Computed values

GW (G₀W₀@PBE) run on rock-salt MgS (Fm-3m) finished: theoretical band gap = 4.2 eV
DFT (r2SCAN) run on Ti6PtIn (Pm-3, no. 200) finished: theoretical band gap = 0.0 eV
CAM-B3LYP run on C3H3N7O3 (P-1, no. 2) finished: theoretical band gap = 7.5 eV
DFT (PBEsol) run on CaInF6 (Fm-3m, no. 225), +3% biaxial (001) strain at constant perpendicular cell length finished: theoretical band gap = 0.0 eV
hybrid DFT (HSE06) run on Mo4Ru6CoNi (Cm, no. 8), -1.5% axial strain in the [001] direction finished: theoretical band gap = 0.0 eV
hybrid DFT (HSE06) run on Gd2BiO2 (I4/mmm, no. 139), -1% isotropic strain within the (001) plane finished: theoretical band gap = 0.0 eV
DFT (PBEsol) run on NbFeSb (P63mc, no. 186) finished: theoretical band gap = 0.2 eV [measured: NbFeSb (F-43m): band gap = 0.51 eV (at an unstated temperature, from high-temperature transport measurements)]
DFT (r2SCAN) run on LaCoGe (P4/nmm, no. 129) (remark: doubtful: it relaxed to a cell whose proportions differ from the given one's by over 8%) finished: theoretical band gap = 0.0 eV
GW (G₀W₀@PBE) run on MgZnW2O8 (P2) finished: theoretical band gap = 4.7 eV
hybrid DFT (HSE06) run on Ba2FeH6 (Fm-3m, no. 225) finished: theoretical band gap = 3.5 eV
DFT (PBEsol) run on CuGaSi2O6 (R3, no. 146) finished: theoretical band gap = 0.3 eV
ωB97X run on FeGa3 (P42/mnm) finished: theoretical band gap = 4.9 eV
r²SCANh run on BaCaSeTe (Cm, no. 8) finished: theoretical band gap = 2.5 eV
WC run on HfTiAg (I4mm, no. 107) finished: theoretical band gap = 0.0 eV
HSEsol run on CdZrN2 (I41/amd) finished: theoretical band gap = 1.5 eV
hybrid DFT (HSE06) run on Ca2CdO3 (Immm, no. 71) finished: theoretical band gap = 3.5 eV